According to PET-OMat-S (machine-learned potential), AgPtCa4 (C2/c, #15) ((001) biaxial strain, ε = +0.8%) has a volume of 30.9 Å³/atom. In the lab, SnIr (P63/mmc) at ambient pressure shows a volume of 19.05 Å³/atom (diffraction). According to DFT (LDA), NiAs-type SnIr (12 GPa) has a volume of 17.7 Å³/atom. At the MACE-MPA-0 (machine-learned potential) level, PbNb6Ti (Amm2, #38) shows a volume of 18.7 Å³/atom. At the PET-OMAD-S (machine-learned potential) level, PbTlBr3 (I4/mcm, #140) shows a volume of 36.6 Å³/atom. At the PET-OMat-S+D3(BJ) (machine-learned potential) level, GaAl2As3 (P3m1) (+2.4% biaxial strain in the (0001) plane) shows a volume of 23.7 Å³/atom. At the DFT-r2SCAN level, Au3Zr (Pmmn, #59) ((010) biaxial strain, ε = +3%) shows a volume of 18.7 Å³/atom. At the MACE-MPA-0 (machine-learned potential) level, Pd3Se (Cmcm, #63) shows a volume of 16.6 Å³/atom. At the PET-OMat-S (machine-learned potential) level, Sc4CSb2 (I4/mmm, #139) shows a volume of 21.1 Å³/atom. At the PET-OMAD-S (machine-learned potential) level, Ga8P4As3Sb (P3m1) (+2% uniaxial strain along [11-20]) shows a volume of 22.2 Å³/atom. At the DFT-PBEsol level, TaTi5Sb2 (P-4m2, #115) (-2% uniaxial strain parallel to [001]) shows a volume of 17.1 Å³/atom. At the optB88-vdW level, CdLiCl3 (C2/m, #12) shows a volume of 25.0 Å³/atom. At the rVV10 level, C26H16Se2 (P21/c) shows a volume of 10.3 Å³/atom. At the DFT-r2SCAN level, Al2Ba2O5 (P4/mmm, #123) shows a volume of 13.3 Å³/atom. At the DFT-PBEsol level, Fe3Sr2O5 (Cmmm, #65) (AFM, alternating (100) planes) shows a volume of 12.9 Å³/atom. At the SevenNet-l3i5 (machine-learned potential) level, AlGdH6 (R-3m, #166) shows a volume of 8.6 Å³/atom. According to r2SCAN+D3(BJ), TaV3S2Se4Te2 (P3m1, #156) has a volume of 21.4 Å³/atom. When ZrPbS3 (Pnma) is measured, the volume is 23.63 Å³/atom (diffraction). According to DFT-HSE06, ZrPbS3 (Pm-3m, #221) has a volume of 24.5 Å³/atom. At the DFT (LDA) level, 2H-aluminum phosphide shows a volume of 20.2 Å³/atom. At the DFT-PBEsol level, Sn4CuPt3Ba2 (P-4m2, #115) (1.5 GPa) shows a volume of 23.1 Å³/atom. According to MACE-MPA-0 (machine-learned potential), inverse spinel nickel gallate (Imma, #74) has a volume of 10.5 Å³/atom. According to r2SCAN+D3(BJ), AlGa7Te3Se5 (P3m1, #156) has a volume of 26.7 Å³/atom. According to r2SCAN+rVV10, Bi2Sc2TeSe (P4mm, #99) ((100) biaxial strain, ε = +2%) has a volume of 26.4 Å³/atom. According to WC, LiZrIrSi (F-43m) has a volume of 14.6 Å³/atom. At the HISS level, BiNiNb2 (P2_1/m, #11) shows a volume of 17.8 Å³/atom.